First-principles data

At the HSE06 level, TiRhCu₂ intermetallic (I4/mmm) (under uniaxial strain of +3% in the [100] direction) shows a calculated Eg of 0.00 eV.
At the MACE-MPA-0+D3(BJ) (machine-learned potential) level, rock-salt yttrium nitride (+1.6% (110) biaxial strain) shows an elastic strain energy of 8.491 meV atom⁻¹ and an average in-plane normal stress (+ tensile, − compressive) of 5.727 GPa.
At the LDA level, In₄BP₅ (R3m) shows an average DOS within approximately ±0.2 eV of the Fermi level of 0.032 states/eV per atom.
According to HSE06, PbCdSTe (R3m) (at a pressure of 1 GPa) has a lattice constant a of 4.229 angstrom, a lattice parameter c of 41.26 angstrom, a D_calc of 7.471 g/cm³, an average distance from each atom to its closest neighbor of 2.932 angstrom, a smallest first-neighbour distance of cadmium of 2.795 angstrom and a longest center-to-vertex distance in the Cd coordination polyhedron of 3.026 angstrom.
According to optB88-vdW, β-quartz silica (under uniaxial strain of +1.6% in the [0001] direction) has a cell volume per atom of 13.8 Å3/atom. In experiments on unstrained SiO2 (P6222), the volume is 13.23 Å³/atom (diffraction).
At the HSE06+D3(BJ) level, sulfur (P4₂/mnm) (at a pressure of 4 GPa) (remark: doubtful) shows an average DOS within approximately ±0.2 eV of the Fermi level of 0.279 states/eV per atom and a mean carrier speed at the Fermi energy of 10.43 10⁵ m/s.
At the r2SCAN level, lead mercury sulfide (PbHg₂S₃) (P3m1) shows an electron effective mass m* of 0.16 m₀.
According to PBEsol, Cu2CdSiTe4 (Ama2) (remark: doubtful: the gap is so narrow that the bands may be inverted) has a harmonic average of the effective mass of holes over crystal directions of 0.095 m₀.
At the r2SCAN+rVV10 level, silver tricyanomethanide (Ima2) shows an optical absorption threshold at 10 per micron of 3.896 eV, an optical reflectance for 589 nm light of 11.77 %, a real refractive index (589 nm) of 2.044, a k (589 nm) of 0.000, a real refractive index (193 nm) of 1.155 and a k (193 nm) of 0.646.
At the LDA level, krypton (Fm-3m) (at a pressure of 4 GPa) shows a harmonic average of the effective mass of holes over crystal directions of 0.937 m₀.
At the r2SCAN level, BeZrIrAl intermetallic (F-43m) shows an elastic stiffness coefficient c44 of 87.37 GPa, a Poisson's ratio (Voigt–Reuss–Hill average) of 0.351, a longitudinal wave speed cL in a polycrystal of 5.341 km/s, an aggregate shear-wave velocity VS of 2.562 km/s and a θD from elastic constants of 348.4 K.
At the PBEsol level, InCuFe2S4 (I-42m) (+1.5% biaxial strain in the (001) plane) shows a lattice strain perpendicular to the (001) planes of -2.214 %.
At the PBEsol level, cobalt platinum nickel silicide (CoPtNi₂Si₄) (Amm2) (Amm2 ordering, 60% unlike pairs) (remark: doubtful: it relaxed to a cell whose proportions differ from the given one's by over 8%) shows a cell volume per atom of 11.9 Å3/atom.
At the rev-vdW-DF2 level, Ti2Ta2Se7Te (Pm) (-2% biaxial strain in the (001) plane) shows a calculated Eg of 0.00 eV.
According to r2SCAN, HgGeBi₂ (I-42d) has an average DOS within approximately ±0.2 eV of the Fermi level of 0.147 states/eV per atom.
According to r2SCAN+SOC, U₂W intermetallic (I4/mmm) has an average DOS within approximately ±0.2 eV of the Fermi level of 2.164 states/eV per atom and a mean carrier speed at the Fermi energy of 2.135 10⁵ m/s.